First-principles data

## MgBe₂Se₃ (Cmc2₁, no. 36)
r2SCAN results
clamped-ion permittivity ε_∞ computed with the r2SCAN functional: 5.19

## K₂HgNiF₆ (Fm-3m, no. 225)
r2SCAN+U results
density ρ: 4.87 g/cm³
signed distance to the hull of all other phases (positive above): 29 meV per atom

## PbCu₂O₂ (C2/c, no. 15)
r2SCAN results
computed minimum vertical gap between the valence and conduction bands: 0.98 eV
lab value: band gap = 1.7 eV (powder, optical measurement)

## HfTaO3N (Pc)
HSE06 results
computed energy band gap: 3.75 eV
lab value: Ta0.5Hf0.5N0.5O1.5 (alloy, P21/c): band gap = 2.27 eV (diffuse reflectance)

## Sr₂NiRuO₆ (Fm-3m, no. 225)
r2SCAN+U results
average volume per atom: 12.0 A^3/atom

## YbU₂ON₂ (I4/mmm, no. 139)
PBEsol results
PBEsol orientation-averaged coefficient of linear thermal expansion α at 300 K in the full quasiharmonic approximation: 7.1 ppm/°C
degree of compensation of positive thermal expansion by NTE modes at T = 300 K, calculated with PBEsol: 4 %

## AgVO3 (I41)
r2SCAN+U results
net magnetic moment μ: 0.00 μ_B/atom

## K8Ni2W3O16 (C2)
r2SCAN+U results
formation energy from the elements: -1.97 eV atom⁻¹